| Formula | Space group | System | Method | Result | experimental value |
|---|---|---|---|---|---|
| LiGe2N3 | Cmc21 | temperature: 300 | Boltzmann equation in PET-MAD, on a structure that the potential relaxed and DFT didn't | orientationally averaged κ$_{ph}$ at T = 300 K from the BTE with MLIP force constants 50.95 W m-1 K-1; maximum directional lattice thermal conductivity κ$_{lat}$ at T = 300 K (BTE with MLIP force constants) 59.70 W m-1 K-1; min. principal κ$_L$ (300 K, BTE, MLIP) 39.93 W m-1 K-1; κ$_L$,max/κ$_L$,min at 300 K (MLIP, BTE) 1.49; average isotopically pure lattice thermal conductivity at 300 K (BTE, machine-learning potential) 56.51 W m-1 K-1; phonon ⟨Γ/ω⟩ at 300 K (MLIP, BTE) 0.45 % | - |
| tetragonal Ga$_7$Ni$_2$Co | I4/mmm | - | r²SCAN | E$_{form}$ -0.23 eV/atom | - |
| CaSe | P63/mmc | - | r²SCAN | atomic volume 26.5 A^3/atom | - |
| monoclinic InSb$_3$O$_6$ | C2 | (11-1) surface plane | r2SCAN+rVV10 | γ$_{surf}$ 0.70 J m⁻² | - |
| BeInAlS4 | I-4 | - | r2SCAN+rVV10 | E$_{form}$ -1.04 eV/atom | - |
| HfSiTe | P4/nmm | - | r2SCAN+D4 | calculated band gap 0.00 eV | - |
| Hg2ZnIn6P5S4 | I-4m2 | - | r2SCAN+rVV10, with independent particles | extinction coefficient k of the film at 193 nm 2.16; Re(ñ) of the film at 193 nm 1.68; film thickness required to reach an optical density of 3 at 193 nm 50 nm | - |
| orthorhombic BiNi$_5$La$_{12}$ | Immm | - | r²SCAN | density 6.80 g/cc; formation energy with respect to competing phases 16 meV per atom; E$_{coh}$ per atom 4.36 eV/atom; electronic DOS g(E$_F$) 0.91 per eV per atom | - |
| In3AlP4 | P-43m | - | G₀W₀@r2SCAN (with r2SCAN's spin-orbit coupling added) | calculated direct QP gap (G₀W₀+SOC) 2.10 eV; lowest direct bandgap relative to the fundamental bandgap (one-shot GW with spin-orbit interaction) 0.00 eV | - |
| orthorhombic dicalcium plumbide | Pnma | (112) surface plane | r²SCAN | γ$_{surf}$ 0.71 J m⁻² | - |
| monoclinic Zn$_2$Cd$_4$Ca$_2$BaP$_6$ | C2/m | - | HSE06 | calculated direct band gap 1.70 eV; calculated band gap including spin-orbit coupling 1.68 eV | - |
| monoclinic TiPoO$_4$ | C2/c | - | r2SCANh | atomic volume 11.7 A^3/atom | - |
| rhombohedral Zr$_7$I$_6$Br$_8$ | R3 | temperature: 900, bands: hse06, carriers: holes, doping: 19 | strained cells' stresses (r2SCAN) | P-wave modulus (AMSET input) 37 GPa | - |
| trigonal Be$_5$Ni$_4$Si$_2$ | P-3m1 | - | PBEsol | density 5.24 g/cc; formation energy with respect to competing phases 26 meV per atom; electronic DOS g(E$_F$) 0.28 per eV per atom | - |
| SOF2 | Pmn21 | - | BSE on r2SCAN | linear dichroism in S K-edge XAS 1.79 Mb; BSE core-exciton binding energy of the first S K-edge peak 6.9 eV | - |
| ZnCo2S3 | I-4m2 | - | HSE06 | calculated band gap 2.74 eV | - |
| BiSiSe3 | R-3 | temperature: 600, bands: hse06, carriers: electrons, doping: 19 | phonons at Γ and the response to a field (r2SCAN+rVV10) | total (electronic + ionic) dielectric constant passed to AMSET 21.6; effective polar-optical-phonon (POP) energy 20 meV | - |
| Sc2HfTiN4 | R-3m | - | PBEsol | E$_{form}$ -2.02 eV/atom | - |
| monoclinic NaAsS$_2$ | Cc | - | r2SCAN+rVV10 | atomic volume 22.9 A^3/atom | NaAsS2 (P21/c): volume = 23.13 Å³/atom (diffraction) |
| rhombohedral Li$_5$Si$_3$ | R-3m | - | r²SCAN | atomic volume 16.2 A^3/atom | - |
| Lu3GaN | Pm-3m | - | r²SCAN | modulus of rigidity (G) 82 GPa; Young's modulus 196 GPa | - |
| monoclinic Mo$_2$WSnO$_8$ | C2/m | - | HSE06 | calculated direct band gap 2.13 eV | - |
| orthorhombic antimony arsenide | Pnma | - | r2SCAN+rVV10 | E$_{form}$ 0.00 eV/atom | - |
| trigonal Al$_4$ThC$_4$ | P-3m1 | - | HSE06 | calculated band gap 0.34 eV | - |